Within r2SCAN meta-GGA, MnCdV<sub>2</sub>O<sub>7</sub> in C2, No. 5 (remark: not the ground state) is found to have a Voigt–Reuss–Hill shear modulus of 30.81 GPa, a VRH Young's modulus of 83.39 GPa, a Γ-point frequency of the computational cell's topmost phonon branch of 882.6 cm^-1, a largest on-site spin moment of 4.045 Bohr magnetons, a mixing enthalpy with respect to C2/m Mn<sub>2</sub>V<sub>2</sub>O<sub>7</sub> and C2/m Cd<sub>2</sub>V<sub>2</sub>O<sub>7</sub> of 1.793 meV atom⁻¹ and a Poisson's ratio (Hill) of 0.353.
zinc-blende cadmium(II) selenide was studied in GGA-PBE, where its Voigt–Reuss–Hill shear modulus equals 15.35 GPa, its VRH Young's modulus equals 41.40 GPa, its C11 equals 57.52 GPa, its C12 equals 39.69 GPa, its C44 equals 22.08 GPa and its Poisson's ratio (Hill) equals 0.349. Measurements on CdSe (F-43m) find a Young's modulus of 53 GPa (film, on GaSb (211)B substrate, nanoindentation). Measurements on CdSe (P63mc) find a shear modulus of 15.29 GPa (polycrystal, 295 K, from pulse-echo speeds of sound) and a Poisson's ratio of 0.37.
ordered CsAl<sub>0.5</sub>Ga<sub>0.5</sub>S<sub>2</sub> in C2, No. 5 was studied in SevenNet-l3i5 (machine-learned potential), where its Voigt–Reuss–Hill shear modulus equals 5.69 GPa, its VRH Young's modulus equals 14.78 GPa, its Γ-point frequency of the computational cell's topmost phonon branch equals 446.2 cm^-1, its mixing enthalpy with respect to C2/c CsGaS<sub>2</sub> and C2/c CsAlS<sub>2</sub> equals 1.803 meV atom⁻¹, its Poisson's ratio (Hill) equals 0.298 and its polycrystalline P-wave velocity equals 2.530 km/s.
Within MACE-MPA-0+D3(BJ) (machine-learned potential), ordered SnS<sub>1.5</sub>Te<sub>0.5</sub> in R-3m, No. 166 is found to have a Voigt–Reuss–Hill shear modulus of 21.30 GPa, a VRH Young's modulus of 54.67 GPa, a C11 of 65.54 GPa, a C12 of 24.39 GPa, a C13 of 27.09 GPa and a C33 of 97.16 GPa.
Within MACE-MPA-0 (machine-learned potential), MgCd<sub>2</sub>ZnS<sub>3</sub>O in Pm, No. 6 is found to have a Voigt–Reuss–Hill shear modulus of 16.78 GPa, a VRH Young's modulus of 45.10 GPa, a Γ-point frequency of the computational cell's topmost phonon branch of 444.1 cm^-1, a mixing enthalpy with respect to Amm2 MgCd<sub>2</sub>ZnO<sub>4</sub> and Amm2 MgCd<sub>2</sub>ZnS<sub>4</sub> of 39.86 meV atom⁻¹, a Poisson's ratio (Hill) of 0.344 and a polycrystalline P-wave velocity of 4.183 km/s.
ordered NbAs<sub>0.5</sub>P<sub>0.5</sub> in Cm, No. 8 was studied in GGA-PBE (remark: doubtful), where its Voigt–Reuss–Hill shear modulus equals 89.89 GPa, its VRH Young's modulus equals 230.1 GPa, its Poisson's ratio (Hill) equals 0.280, its polycrystalline P-wave velocity equals 6.395 km/s, its polycrystalline transverse sound velocity equals 3.535 km/s and its Debye temperature from elastic constants equals 457.5 K.
Within PET-OMAD-S (machine-learned potential), Si<sub>5</sub>CGe<sub>4</sub> in I-4m2, No. 119 is found to have a Voigt–Reuss–Hill shear modulus of 52.96 GPa, a VRH Young's modulus of 133.3 GPa, a C11 of 169.0 GPa, a C12 of 43.21 GPa, a C13 of 63.86 GPa and a C33 of 147.7 GPa.
Within PET-MAD-S 1.6 (machine-learned potential), Rb<sub>4</sub>SrMgZn<sub>2</sub>F<sub>12</sub> in I4/mmm, No. 139 is found to have a Voigt–Reuss–Hill shear modulus of 32.67 GPa, a VRH Young's modulus of 83.87 GPa, a Γ-point frequency of the computational cell's topmost phonon branch of 521.3 cm^-1 and a mixing enthalpy with respect to P4/mmm Rb<sub>2</sub>MgZnF<sub>6</sub> and P4/mmm Rb<sub>2</sub>SrZnF<sub>6</sub> of -18.44 meV atom⁻¹.
Mg8Si3Ge in Pm-3m was studied in WC, where its Voigt–Reuss–Hill shear modulus equals 48.02 GPa, its VRH Young's modulus equals 113.1 GPa, its Γ-point frequency of the computational cell's topmost phonon branch equals 349.2 cm^-1, its mixing enthalpy with respect to Fm-3m Mg<sub>2</sub>Ge and Fm-3m Mg<sub>2</sub>Si equals 0.056 meV atom⁻¹, its Poisson's ratio (Hill) equals 0.178 and its polycrystalline P-wave velocity equals 7.360 km/s.
HfZrSiGe in Pmn21 was studied in PET-MAD-S 1.6 (machine-learned potential), where its Voigt–Reuss–Hill shear modulus equals 75.81 GPa and its VRH Young's modulus equals 190.0 GPa.
Bi<sub>4</sub>AsTe<sub>3</sub>SeBr in Cm, No. 8 was studied in PET-OMat-S+D3(BJ) (machine-learned potential), where its Voigt–Reuss–Hill shear modulus equals 16.03 GPa, its VRH Young's modulus equals 41.55 GPa, its Γ-point frequency of the computational cell's topmost phonon branch equals 164.3 cm^-1 and its mixing enthalpy with respect to C2/m Bi<sub>4</sub>AsTe<sub>4</sub>Br and C2/m Bi<sub>4</sub>AsSe<sub>4</sub>Br equals 4.519 meV atom⁻¹.
Within PET-OMat-S (machine-learned potential), Sn2GeSi in R3m is found to have a Voigt–Reuss–Hill shear modulus of 23.20 GPa, a VRH Young's modulus of 59.09 GPa, a C11 of 70.28 GPa, a C12 of 26.42 GPa, a C13 of 27.47 GPa and a C33 of 91.36 GPa.
Within PET-OMAD-S+D3(BJ) (machine-learned potential), ordered CuBr<sub>0.75</sub>Cl<sub>0.25</sub> in P-43m, No. 215 is found to have a Voigt–Reuss–Hill shear modulus of 9.63 GPa, a VRH Young's modulus of 27.49 GPa, a Γ-point frequency of the computational cell's topmost phonon branch of 247.9 cm^-1, a mixing enthalpy with respect to F-43m CuCl and F-43m CuBr of 2.054 meV atom⁻¹, a Poisson's ratio (Hill) of 0.427 and a polycrystalline P-wave velocity of 3.734 km/s.
V2CoNiSiGe in I212121 was studied in SevenNet-l3i5 (machine-learned potential), where its Voigt–Reuss–Hill shear modulus equals 39.12 GPa, its VRH Young's modulus equals 110.7 GPa, its Γ-point frequency of the computational cell's topmost phonon branch equals 376.0 cm^-1, its mixing enthalpy with respect to P-4m2 V<sub>2</sub>CoNiSi<sub>2</sub> and P-4m2 V<sub>2</sub>CoNiGe<sub>2</sub> equals 4.051 meV atom⁻¹, its Poisson's ratio (Hill) equals 0.414 and its polycrystalline P-wave velocity equals 6.472 km/s.
Zn2TeSe in Cm was studied in PET-OMAD-S (machine-learned potential), where its Voigt–Reuss–Hill shear modulus equals 25.14 GPa, its VRH Young's modulus equals 65.41 GPa and its Γ-point frequency of the computational cell's topmost phonon branch equals 211.5 cm^-1.
Li4BaP2 in I41/amd was studied in PET-MAD-S 1.6 (machine-learned potential), where its Voigt–Reuss–Hill shear modulus equals 12.33 GPa, its VRH Young's modulus equals 32.42 GPa, its C11 equals 69.41 GPa, its C12 equals 2.56 GPa, its C13 equals 12.01 GPa and its C33 equals 71.94 GPa.
Within PBE+D3(BJ), CdHgPCl in R3m, No. 160 (remark: doubtful) is found to have a Voigt–Reuss–Hill shear modulus of 6.49 GPa, a VRH Young's modulus of 18.17 GPa, a C11 of 74.41 GPa, a C12 of 42.75 GPa, a C13 of 11.56 GPa and a C33 of 31.08 GPa.
Within PET-OMat-S (machine-learned potential), ordered In<sub>0.375</sub>Ga<sub>0.375</sub>Al<sub>0.25</sub>As in Pm, No. 6 is found to have a Voigt–Reuss–Hill shear modulus of 32.14 GPa, a VRH Young's modulus of 80.95 GPa, a Γ-point frequency of the computational cell's topmost phonon branch of 344.2 cm^-1 and a mixing enthalpy with respect to Pm Ga<sub>3</sub>AlAs<sub>4</sub> and Pm In<sub>3</sub>AlAs<sub>4</sub> of 6.720 meV atom⁻¹.
Sn<sub>2</sub>PbSi<sub>3</sub>Ge<sub>6</sub> in Cm, No. 8 was studied in PET-OMAD-S (machine-learned potential), where its Voigt–Reuss–Hill shear modulus equals 28.13 GPa, its VRH Young's modulus equals 72.66 GPa, its Γ-point frequency of the computational cell's topmost phonon branch equals 370.7 cm^-1 and its mixing enthalpy with respect to Cm SnSiGe<sub>2</sub> and Cm PbSiGe<sub>2</sub> equals 3.407 meV atom⁻¹.
Within vdW-DF2, ordered AgI<sub>0.75</sub>Br<sub>0.25</sub> in Pm-3m, No. 221 is found to have a Voigt–Reuss–Hill shear modulus of 10.18 GPa, a VRH Young's modulus of 27.63 GPa, a Γ-point frequency of the computational cell's topmost phonon branch of 97.97 cm^-1, a mixing enthalpy with respect to Fm-3m AgBr and Fm-3m AgI of 6.003 meV atom⁻¹, a Poisson's ratio (Hill) of 0.357 and a polycrystalline P-wave velocity of 2.803 km/s.
CSi<sub>5</sub> in C2/m, No. 12 was studied in MACE-MPA-0 (machine-learned potential), where its Voigt–Reuss–Hill shear modulus equals 45.65 GPa, its VRH Young's modulus equals 114.1 GPa, its Poisson's ratio (Hill) equals 0.250, its H<sub>V</sub> (empirical estimate) equals 6.893 GPa, its polycrystalline P-wave velocity equals 7.402 km/s and its polycrystalline transverse sound velocity equals 4.273 km/s.
CoIr<sub>2</sub>Al<sub>3</sub> in P-3m1, No. 164 was studied in MACE-MPA-0 (machine-learned potential), where its Voigt–Reuss–Hill shear modulus equals 103.7 GPa, its VRH Young's modulus equals 269.9 GPa, its Γ-point frequency of the computational cell's topmost phonon branch equals 328.6 cm^-1, its mixing enthalpy with respect to Pm-3m CoAl and Pm-3m IrAl equals 8.072 meV atom⁻¹, its Poisson's ratio (Hill) equals 0.302 and its polycrystalline P-wave velocity equals 5.754 km/s.
ScInGa<sub>2</sub>O<sub>6</sub> in R3, No. 146 was studied in GGA-PBEsol, where its Voigt–Reuss–Hill shear modulus equals 78.51 GPa, its VRH Young's modulus equals 207.6 GPa, its C11 equals 328.0 GPa, its C12 equals 164.2 GPa, its C13 equals 124.5 GPa and its C33 equals 283.7 GPa.
Within PET-OMat-S+D3(BJ) (machine-learned potential), Ga<sub>3</sub>Te<sub>2</sub>Se in Cm, No. 8 is found to have a Voigt–Reuss–Hill shear modulus of 14.22 GPa and a VRH Young's modulus of 35.41 GPa.